Computed values

Within PBEsol, ordered InTe$_{0.5}$S$_{0.5}$ (Pmn2$_1$, orthorhombic) is found to have a heat of formation of -0.36 eV atom⁻¹. Within GAM, CaInLiS$_3$ (C2/m, monoclinic) (remark: doubtful: it includes the strain energy of another functional's geometry) is found to have a heat of formation of -0.98 eV atom⁻¹. LiBaSrCuO$_4$ (Pmmm, orthorhombic) was studied in SevenNet-l3i5 (machine-learned potential), where its transverse wave speed c$_T$ in a polycrystalline solid equals 2.930 km s⁻¹ and its Debye characteristic temperature from elastic data equals 395.7 K. Within GFN1-xTB (tight binding), Si2GeSn (Fmm2) (+1.5% uniaxial strain along [001], other dimensions held) is found to have a strain energy per atom of 1.693 meV per atom and a σ (uniaxial, tension positive) of 1.391 GPa. Li$_2$Pb$_2$Se$_3$ (C2/m, monoclinic) was studied in HSE06, where its volumetric mass density equals 6.009 g cm⁻³, its mean nearest-neighbor separation equals 2.619 angstrom, its lattice parameter along the a axis equals 13.86 angstrom, its lattice constant b equals 4.341 angstrom, its c lattice constant equals 6.933 angstrom and its conventional unit-cell parameter β equals 118.2 degrees. Cd$_4$HgS$_4$Te (Imm2, orthorhombic) (under biaxial strain of +2% in the (001) plane, other dimensions fixed) was studied in PBEsol, where its calculated minimum direct band gap equals 0.186 eV. Within r²SCAN, IrSbP (P21/c) (+3% biaxial strain in the (001) plane) (remark: without LO-TO splitting) is found to have a highest Γ-point phonon frequency of 430 cm-1. Within r²SCAN, Cd2Hg4Se3S3 (P1) (remark: without LO-TO splitting) is found to have a highest Γ-point phonon frequency of 274 cm-1. Zn2Ga2S5 (P-3m1) was studied in rVV10, where its lowest zone-center optical phonon frequency (negative if imaginary) equals -110.0 cm-1. GaAl$_4$PN$_4$ (P1, triclinic) was studied in r²SCAN, where its mean electronic dielectric constant ε$_∞$ equals 5.508 and its long-wavelength refractive index n$_∞$ averaged over polarisation directions equals 2.347. Tl$_2$SnZn$_2$Te$_4$ (C2/m, monoclinic) was studied in PET-MAD-S 1.6 (machine-learned potential), where its volume per atom equals 32.1 Å³ per atom. Within PBEsol, AgTaCl$_6$ (R$\bar{3}$, rhombohedral) (biaxial ε$_∥$ = +0.75%, (0001) plane) is found to have a lowest zone-center optical phonon frequency (negative if imaginary) of 45.22 cm-1. Z-phase NbCrN (under uniaxial strain of -2% in the [001] direction) was studied in r²SCAN, where its lowest zone-center optical phonon frequency (negative if imaginary) equals 142.9 cm-1. Pt$_3$Rh (Pm$\bar{3}$m, cubic) was studied in PBEsol (remark: without LO-TO splitting), where its highest Γ-point phonon frequency equals 211 cm-1. SnSeTe (P$\bar{3}$m1, trigonal) (constrained to the PtSeTe lattice) was studied in rVV10 (remark: without LO-TO splitting), where its highest Γ-point phonon frequency equals 195 cm-1. Ni5GeGa (P4/mmm) was studied in r²SCAN, where its volume per atom equals 12.0 Å³ per atom. ZrAs$_2$O$_6$F$_2$ (P$\bar{3}$m1, trigonal) was studied in r2SCAN+D3(BJ), where its volume per atom equals 14.8 Å³ per atom. NaBaAgVSe$_4$ (I$\bar{4}$, tetragonal) was studied in r²SCAN, where its volume per atom equals 27.5 Å³ per atom. LiIBr2 (No. 194) was studied in HSE06, where its calculated minimum direct band gap equals 1.764 eV. Within MS-PBEl, Fe$_2$Ni$_3$Ag (P4/mmm, tetragonal) is found to have a density of states N(E) averaged over approximately E$_F$ ± 0.2 eV of 0.720 states/eV per atom, a degree of spin polarisation around E$_F$ of -60.47 % and a maximum atom-resolved spin moment of 2.818 μB. Within PBEsol, GdGa3O6 (C2/m) is found to have a bulk modulus K of 130 GPa. Within HSE06, ZnZr$_2$N (R3m, rhombohedral) is found to have a calculated E$_{gap}$ of 0.00 eV. alpha-ZrNCl (Pmmn) was studied in r2SCAN+rVV10, where its calculated E$_{gap}$ equals 2.23 eV. When ZrNCl (R-3m) is measured, the band gap is 3.0 eV. Within Stillinger-Weber (force field), Zn2HgSe2Te (Cm) is found to have an ω$_{max}$(Γ) of the simulation cell of 320.2 cm-1.